| compound | space group | system | measured | functional | remark | result |
|---|---|---|---|---|---|---|
| Ga₂AlNP₂ | No. 119 | +1.5% uniaxial deformation along [001] | - | DFT (PBEsol) | - | volume 17.0 Å³ per atom |
| orthorhombic KNbO₃ | - | +2.4% isotropic strain within the (001) plane | - | r2SCAN meta-GGA | - | computed band gap 2.47 eV |
| FrPdH₂ | No. 63 | - | - | PET-MAD-S 1.6 (machine-learned potential) | doubtful: it relaxed to a cell whose proportions differ from the given one's by over 8% | energy of formation -0.33 eV per atom |
| Zr₈AgAuIn₂ | No. 12 | +2% isotropic strain within the (001) plane | - | HSE06 hybrid DFT | - | density of states within about 0.4 eV of the Fermi level 0.781 states/eV per atom; mean in-plane stress, positive in tension 0.871 GPa |
| Na₂KAt₃ | No. 164 | - | - | r2SCAN meta-GGA | - | energy of formation -1.57 eV per atom |
| Mg₂PdO₄ | No. 65 | - | - | HSE06 hybrid DFT | - | computed band gap 3.51 eV |
| Zn₃NCl₂I | No. 6 | - | - | r²SCAN+rVV10 | - | energy of formation -0.82 eV per atom |
| Rb2HfCl2I4 | C2/m | - | - | vdW-DF-cx | - | computed smallest direct gap 2.262 eV |
| GaAl2N3 | I4/mmm | at 10 GPa | GaAl2N3 (alloy, P63mc): band gap = 4.87 eV (film, optical transmittance and reflectance) | HSE06 hybrid DFT | - | computed smallest direct gap 5.387 eV |
| Ca₄GaP | No. 123 | - | - | PBEsol+SOC | - | density of states within about 0.2 eV of the Fermi level 0.530 states/eV per atom |
| LaYO₂ | No. 166 | - | - | PBEsol+U | without LO-TO splitting | top optical phonon 567 cm⁻¹ |
| GeO | No. 44 | 1 GPa | - | r²SCAN+rVV10 | without LO-TO splitting | top optical phonon 628 cm⁻¹ |
| Sc2TiSnN | P4/mmm | - | - | PET-OMat-S (machine-learned potential) | - | energy of formation -1.09 eV per atom |
| ZnSiAs₂ | No. 160 | - | - | r2SCAN meta-GGA | - | lowest optical phonon at the zone centre (negative if imaginary) 67.32 cm⁻¹ |
| Ga₆N₂Sb₃As | No. 1 | - | - | DFT (PBEsol) | - | volume 20.7 Å³ per atom |
| Y2ZrP3 | I4/mmm | +1% biaxial strain in the (001) plane | - | r2SCAN meta-GGA | - | density of states within about 0.2 eV of the Fermi level 0.258 states/eV per atom; energy relative to the unstrained cell 3.523 meV/atom; mean in-plane stress, positive in tension 2.592 GPa |
| KCdP | No. 187 | - | - | HLE16 | - | mean electron mass 0.12 electron masses |
| BaSrZnAs₂ | No. 36 | - | - | HSE06 hybrid DFT | - | mean electron mass 0.16 electron masses |
| Cs₂OsO₂F₄ | No. 12 | - | - | r²SCAN+D3(BJ)-ATM | - | volume 18.5 Å³ per atom |
| Mg2Pb3S5 | R-3m | -2% uniaxial strain along [1-100] | - | r2SCAN meta-GGA | - | mean transverse strain 0.610 % |
| TaW2Mo5 | I4/mmm | - | - | PET-OMat-S (machine-learned potential) | - | bulk modulus 256 GPa |
| Ca₂Zn₃ | No. 71 | - | - | HSE06 hybrid DFT | doubtful: it includes the strain energy of another functional's geometry | energy of formation -0.23 eV per atom |
| SrCaNI | No. 164 | -1% isotropic strain within the (0001) plane | - | PBE0+SOC | - | computed band gap 3.69 eV |
| TiVGe | No. 139 | - | - | r2SCAN meta-GGA | - | energy of formation -0.64 eV per atom |